Hf$_3$ZrO$_8$ in I$\bar{4}$2m, tetragonal, neutral vacancy on the Hf sublattice ($\mathrm{V_{Hf}}$) (site 1 of 2), 24-site supercell
functional: hybrid DFT (HSE06)
calculated largest energy gap near the Fermi level: 5.114 eV
calculated energy gap between occupied and unoccupied states: 5.114 eV

WMoSe$_2$Te$_2$ in P3m1, trigonal
functional: HSE06@PBE
remark: doubtful: the step to a band edge, which was taken from another method's bands, may not hold here
calculated largest energy gap near the Fermi level: 1.005 eV
calculated energy gap between occupied and unoccupied states: 1.005 eV

Ag3AsSe4 in I-42m
functional: DFT (r2SCAN)
calculated largest energy gap near the Fermi level: 0.705 eV
calculated energy gap between occupied and unoccupied states: 0.027 eV

HfSSe in P3m1, neutral Se vacancy (site 2 of 3), 36-atom cell
functional: PBE0
remark: doubtful: the k-mesh, or the interpolation on it, may be too coarse
calculated largest energy gap near the Fermi level: 0.838 eV
calculated energy gap between occupied and unoccupied states: 0.838 eV
cell spin magnetic moment: 0.000 μB
maximum local spin moment: 0.002 μB

Zr$_2$IrAuSn$_2$ in R3m, rhombohedral, neutral vacancy on the Sn sublattice ($\mathrm{V_{Sn}}$) (10-fold site), 24-site supercell
functional: hybrid DFT (HSE06)
calculated largest energy gap near the Fermi level: 0.516 eV
calculated energy gap between occupied and unoccupied states: 0.083 eV

YBi2O4Br in P4/mmm, I substituting for Br, 1 in 4
functional: hybrid DFT (HSE06)
calculated largest energy gap near the Fermi level: 2.216 eV
calculated energy gap between occupied and unoccupied states: 2.216 eV

Al$_2$B$_3$N$_5$ in Cm, monoclinic
functional: DFT (r2SCAN)
calculated largest energy gap near the Fermi level: 3.103 eV
calculated energy gap between occupied and unoccupied states: 3.103 eV

In$_2$Ga$_3$P$_5$ in Cm, monoclinic
functional: DFT (r2SCAN)
calculated largest energy gap near the Fermi level: 1.343 eV
calculated energy gap between occupied and unoccupied states: 1.343 eV
experimental value: Ga0.6In0.4P (alloy, F-43m): band gap 1.85 eV (approximate; 30-35 nm film made by In ion implantation of GaP(111) and annealing)

Mg$_3$ZnF$_8$ in Pmmm, orthorhombic, neutral vacancy on the Mg sublattice ($\mathrm{V_{Mg}}$) (site 3 of 3), 36-site supercell
functional: r²SCAN0
calculated largest energy gap near the Fermi level: 6.705 eV
calculated energy gap between occupied and unoccupied states: 0.000 eV
maximum local spin moment: 0.476 μB

Ge2Si5C in I-4
functional: HSE06@PBE
calculated largest energy gap near the Fermi level: 0.876 eV
calculated energy gap between occupied and unoccupied states: 0.876 eV

MgAl$_2$H$_8$, free-standing 2D crystal
functional: hybrid DFT (HSE06)
calculated largest energy gap near the Fermi level: 5.927 eV
calculated energy gap between occupied and unoccupied states: 5.927 eV

ZrSeS2, Hf substituting for Zr (next to 4 S and 4 Se) in a sheet, 1 in 8
functional: HSE06@PBE
calculated largest energy gap near the Fermi level: 1.894 eV
calculated energy gap between occupied and unoccupied states: 1.894 eV

GeTiO$_4$ in Cmmm, orthorhombic, neutral vacancy on the Ti sublattice ($\mathrm{V_{Ti}}$), 24-site supercell
functional: hybrid DFT (HSE06)
calculated largest energy gap near the Fermi level: 2.399 eV
calculated energy gap between occupied and unoccupied states: 0.169 eV
cell spin magnetic moment: 4 μB
maximum local spin moment: 0.674 μB

GeSi$_5$ in P$\bar{3}$m1, trigonal, Al atom occupying a Ge lattice site ($\mathrm{Al_{Ge}}$), 1 out of 8
functional: hybrid DFT (HSE06)
calculated largest energy gap near the Fermi level: 0.874 eV
calculated energy gap between occupied and unoccupied states: 0.000 eV

ordered AlTe₀.₂₅Se₀.₂₅S₀.₅ in P3m1, neutral Va_S center (site 2 of 2), 72-atom cell
functional: hybrid DFT (HSE06)
calculated largest energy gap near the Fermi level: 0.940 eV
calculated energy gap between occupied and unoccupied states: 0.940 eV

In$_3$Ga$_2$Al$_3$N$_8$ in P3m1, trigonal, Cd atom occupying a Ga lattice site ($\mathrm{Cd_{Ga}}$) (site 2 of 2), 1 out of 6
functional: DFT (LDA)
calculated largest energy gap near the Fermi level: 0.607 eV
calculated energy gap between occupied and unoccupied states: 0.000 eV

GaAlN2 in P3m1
functional: WC
calculated largest energy gap near the Fermi level: 2.719 eV
calculated energy gap between occupied and unoccupied states: 2.719 eV

Hf$_2$GeSiO$_8$ in I$\bar{4}$, tetragonal, N atom occupying an O lattice site ($\mathrm{N_{O}}$) (next to 1 Ge), dopant: N, 6.25%
functional: HSE06@PBE
remark: doubtful
calculated largest energy gap near the Fermi level: 2.909 eV

Sr$_2$SnS$_4$ in Ama2, orthorhombic
functional: mBJ
calculated largest energy gap near the Fermi level: 3.537 eV
calculated energy gap between occupied and unoccupied states: 3.537 eV

Sc$_3$AlN$_4$ in R$\bar{3}$m, rhombohedral, Si atom occupying an Al lattice site ($\mathrm{Si_{Al}}$), 1 out of 4
functional: DFT (PBE)
calculated largest energy gap near the Fermi level: 0.235 eV
calculated energy gap between occupied and unoccupied states: 0.000 eV

Pb$_2$SeTe in R$\bar{3}$m, rhombohedral, neutral vacancy on the Se sublattice ($\mathrm{V_{Se}}$), 28-site supercell
functional: DFT (PBEsol)
calculated largest energy gap near the Fermi level: 0.275 eV
calculated energy gap between occupied and unoccupied states: 0.272 eV
experimental value: undoped PbSe0.5Te0.5 (alloy, Fm-3m): band gap 0.3 eV (300 K, optical gap)

Cs$_2$PdBr$_4$ in P4/mmm, tetragonal
functional: revPBE
calculated largest energy gap near the Fermi level: 2.087 eV
calculated energy gap between occupied and unoccupied states: 1.448 eV

Nb$_2$O$_5$ in Pmmn, orthorhombic, Cl atom occupying an O lattice site ($\mathrm{Cl_{O}}$) (next to 2 Nb), dopant: Cl, 10%
functional: DFT (PBE)
calculated largest energy gap near the Fermi level: 1.813 eV
calculated energy gap between occupied and unoccupied states: 0.000 eV
experimental value: undoped Nb2O5 (U3O8 type): band gap 3.3 eV

Ga$_3$Al$_2$As$_5$ in P1, triclinic, neutral vacancy on the As sublattice ($\mathrm{V_{As}}$) (site 3 of 5), 30-site supercell
functional: hybrid DFT (HSE06)
remark: doubtful: the cells may differ in a second way, such as a distortion that only some of them made, so their differences needn't come from the stated change
calculated largest energy gap near the Fermi level: 0.542 eV
experimental value: Al0.40Ga0.60As (alloy, F-43m): band gap 1.92 eV (film, 296 K, band-edge photoluminescence peak energy, composition by AES)